Calculated properties

| formula | space group | case | method | remark | result | lab value |
|---|---|---|---|---|---|---|
| strontium cobalt niobium oxide Sr4CoNbO8 | Cmmm | - | PBE+U | - | volume 13.9 Å³ per atom | - |
| Ag2Sc2TeSe3 | Fmm2 | - | DFT-PBEsol | without LO-TO splitting | highest zone-center phonon frequency 273 cm⁻¹ | - |
| Sn3S4Se2 | P3m1 | - | SCAN | doubtful: it includes the strain energy of another functional's geometry | formation energy -0.41 eV per atom | - |
| Na2NiF6 | Fm-3m | - | CHGNet 0.3.0 (machine-learned potential) | - | volume 12.3 Å³ per atom | - |
| ceria (CeO2) | Fm-3m | - | DFT-HSE06 | - | calculated smallest direct gap 3.856 eV | smallest direct gap = 3.27 eV (cubic fluorite, powder, UV-vis absorption) |
| intermetallic Fe7Co4Mn3 | P4/mmm | - | DFT-PBE | - | volume 11.4 Å³ per atom | - |
| ordered Ga0.5Al0.5N | P3m1 | with the lattice vectors of InAlN2 | GW (G₀W₀@PBEsol) | - | calculated band gap 2.77 eV | - |
| TaNbCN | R3m | - | DFT-PBEsol | - | lattice constant a 3.123 Å; lattice constant c 15.36 Å; density 11.51 g/cm³; mean distance to the nearest neighbour 2.178 Å | - |